DFT results

trigonal copper aluminum sulfide in P3m1
functional: HSEsol
volume: 18 Å³/atom
experiment: CuAlS2 (I-42d): volume = 18.57 Å³/atom (diffraction)